First-principles data

N [C2/c], at 8 GPa by PBEsol+D3(BJ) -> computed direct band gap 6.051 eV; vs experiment: N2 (Pa-3): optical gap 8.5 eV (film, 6 K, VUV absorption)
Cs2TeO3 (caesium tellurite) [P321, No. 150] by DD-r2SCANH -> computed direct band gap 6.551 eV
V4Fe3W [Im-3m, No. 229] by PET-OMat-S (machine-learned potential) -> polycrystalline shear wave velocity 3.182 km s⁻¹, θD from elastic constants 453.8 K
NaIBr2 [C2/m, No. 12] by DFT-PBEsol -> lattice parameter a 7.947 angstrom, length of lattice vector b 4.589 angstrom, lattice parameter c 8.562 angstrom, crystal density 3.464 g/cc, mean nearest-neighbour distance 2.775 angstrom, average bond length from Na to its 6 closest atoms 2.980 angstrom
LiTlO [R-3m, No. 166] by HSE06+D3 -> computed direct band gap 2.457 eV
CdSc2ZrO [P4/mmm, No. 123] by DFT-r2SCAN -> lowest zone-center optical phonon frequency (negative if imaginary) 130.0 cm⁻¹, phonon-limited in-plane resistivity ρab at 300 K 31.48 μΩ cm, 300 K lattice-scattering resistivity along c 26.42 μΩ cm, λep 0.315, 300 K electron mean free path 6.191 nm
Si2GeS6 [Fdd2, No. 43] by DFT-r2SCAN -> cell volume per atom 26 Å3/atom
CsRb2LiF4 [Imm2, No. 44] by DFT-r2SCAN (remark: doubtful) -> directionally averaged hole effective mass (harmonic mean) 4.174 m0
HfTi4S4Se6 [P3m1, No. 156] by HSE06+D3(BJ) -> formation energy -1.4 eV/atom
Hf2TiMnAl3 [P6mm, No. 183] by PET-OMat-S (machine-learned potential) -> VRH shear modulus G 61.60 GPa, Hill Young's modulus EH 156.0 GPa, frequency of the highest optical mode at Γ in the computed cell 473.9 cm⁻¹, enthalpy of mixing ΔH_mix from the P6/mmm end members Hf2Ti2Al3 and Hf2Mn2Al3 -12.74 meV per atom, ν_VRH 0.267, longitudinal wave velocity of the polycrystalline aggregate 5.044 km s⁻¹
Rb2I2BrCl [Cm, No. 8] by MGGAC -> computed energy gap 3.0 eV
Ti2ZnGa3 [R-3m, No. 166] by DFT-PBEsol -> bulk modulus K 125 GPa
Ag2In2SeS3 [C2, No. 5] by TPSSh -> computed energy gap 1.1 eV
Ga5AlP3N3 [P3m1, No. 156] by DFT-r2SCAN -> computed energy gap 0.0 eV
FrRbAg2Te2 [P-3m1, No. 164] by TPSS -> electron effective mass m* 0.08 m0
KGeP [R3m, No. 160] by PET-OMAD-S (machine-learned potential) (remark: without LO-TO splitting) -> maximum zone-center phonon frequency (no LO-TO splitting) 340 cm⁻¹
rhombohedral barium titanium oxide, +1.5% axial strain in the [11-20] direction by DFT-r2SCAN -> lowest zone-center optical phonon frequency (negative if imaginary) 58.94 cm⁻¹, average high-frequency dielectric constant 5.218, orientationally averaged refractive index in the long-wavelength limit 2.284; vs experiment: unstrained BaTiO3 (perovskite, P4mm): refractive index 2.4; unstrained BaTiO3 (tetragonal perovskite, P4mm): electronic permittivity 5.3 (single crystal, ellipsometry)
Li3SO4F [P-43m, No. 215] by TPSS -> cell volume per atom 10 Å3/atom
CdZn3Se3Te [P3m1, No. 156], -0.75% axial strain in the [11-20] direction by DFT-r2SCAN (remark: without LO-TO splitting) -> maximum zone-center phonon frequency (no LO-TO splitting) 226 cm⁻¹
MnSn4 [Fmmm, No. 69] by DFT-PBEsol -> polycrystalline shear wave velocity 2.075 km s⁻¹, θD from elastic constants 239.2 K
ZrPd6Sb [P4/mmm] by PET-OMAD-S (machine-learned potential) -> cell volume per atom 16 Å3/atom
ZrNbSb [I4/mmm, No. 139], ε_biax = -1% in the (100) plane by DFT-r2SCAN (remark: without LO-TO splitting) -> maximum zone-center phonon frequency (no LO-TO splitting) 245 cm⁻¹
Cd5S3SeTe [Imm2, No. 44] by DFT-r2SCAN -> crystal density 5.154 g/cc, mean nearest-neighbour distance 2.597 angstrom, lattice parameter a 4.305 angstrom, length of lattice vector b 4.305 angstrom, lattice parameter c 30.08 angstrom, mean distance between the cadmium site and the 4 closest atoms 2.628 angstrom
Cd2Sn2As2BiSb [C2, No. 5], under 0.5 GPa pressure by SevenNet-l3i5+D3(BJ) (machine-learned potential) (remark: without LO-TO splitting) -> maximum zone-center phonon frequency (no LO-TO splitting) 201 cm⁻¹